{"formula": "YScO4", "sg": "Cm", "case": "+0.5% isotropic strain within the (001) plane", "xc": "PBEsol", "volume [Å³ per atom]": 11.6}
{"formula": "RuGa2Al6", "sg": "P-62m", "xc": "HSE06", "volume [Å³ per atom]": 16.0}
{"formula": "Ti4RuFe3", "sg": "I4/mmm", "case": "at 2 gigapascals", "xc": "MACE-MPA-0 (machine-learned potential)", "volume [Å³ per atom]": 13.3}
{"formula": "ruthenium tetraoxide", "sg": "C2/c", "xc": "r²SCAN+D3(BJ)", "volume [Å³ per atom]": 14.5}
{"formula": "TlBiSTe", "sg": "R3m", "xc": "PBEsol", "volume [Å³ per atom]": 29.8}
{"formula": "Zn5Te2SSe2", "sg": "P1", "case": "P1 order with 50% unlike pairs", "xc": "PET-OMAD-S (machine-learned potential)", "volume [Å³ per atom]": 23.8}
{"formula": "Ba4Hf3SnO12", "sg": "P4/mmm", "xc": "PBEsol", "volume [Å³ per atom]": 14.2}
{"formula": "chalcopyrite cadmium germanium diarsenide", "xc": "PBEsol", "volume [Å³ per atom]": 25.1}
{"formula": "Mn7Pd9", "sg": "I4/mmm", "case": "at 6 GPa", "xc": "r2SCAN", "remark": "not the ground state", "volume [Å³ per atom]": 14.5}
{"formula": "Pd4In3", "sg": "R-3", "xc": "HSE06", "volume [Å³ per atom]": 17.2}
{"formula": "La2CoIr3B4C2", "sg": "C222", "xc": "r2SCAN", "volume [Å³ per atom]": 12.8}
{"formula": "TaNbGe", "sg": "P-62m", "xc": "PET-OMat-S (machine-learned potential)", "volume [Å³ per atom]": 17.3}
{"formula": "Hg8S6TeSe", "sg": "Pm", "xc": "PBEsol", "volume [Å³ per atom]": 27.0}
{"formula": "C5H11NO5", "sg": "Cc", "case": "at 2 gigapascals", "lab value": "C5H11NO5 (Cc) at ambient pressure: volume 8.36 Å³/atom (122 K, diffraction)", "xc": "rVV10", "volume [Å³ per atom]": 7.6}
{"formula": "WCrPd4", "sg": "P4/mmm", "xc": "PBEsol", "remark": "not the ground state; doubtful", "volume [Å³ per atom]": 14.1}
{"formula": "Rb2AgNiF6", "sg": "Fm-3m", "xc": "SevenNet-0 (machine-learned potential)", "volume [Å³ per atom]": 15.7}